Task: estimate the r2SCAN+rVV10 result for the NbCoGe (110) surface (space group F-43m, cubic) (10.0 Å film) (remark: doubtful: it includes the strain energy of another functional's geometry).
Answer: surface energy per unit area 2.93 J/m^2

As measured, MnPt5P (P4/mmm) has an ordered moment of 3.051 μB (for Mn, 9 K, powder neutron diffraction).
Task: estimate the HISS result for MnPt5P (space group P4/mmm, tetragonal).
Answer: mean density of states in a window of roughly ±0.4 eV centred on E_F 0.305 states/eV per atom, DOS spin polarization near E_F 1.67 % and maximum local spin moment 4.505 μB